How well do first-principles methods describe Ba3ZrRu2O9 (P63/mmc)?

Volume
- calculated, PET-OMAD-S (machine-learned potential): 13.63 Å³/atom
- calculated, DFT-PBEsol: 13.64 Å³/atom
- calculated, DFT-r2SCAN: 13.9 Å³/atom
- experiment: 13.76 Å³/atom (diffraction)

Lattice constant c
- calculated, DFT-r2SCAN: 14.29 Å
- calculated, DFT-PBE: 14.4 Å
- calculated, DFT-PBEsol: 14.24 Å
- experiment: 14.251 Å (diffraction)

Lattice constant a
- calculated, DFT-PBE: 5.838 Å
- calculated, DFT-PBEsol: 5.759 Å
- calculated, DFT-r2SCAN: 5.798 Å
- experiment: 5.783 Å (diffraction)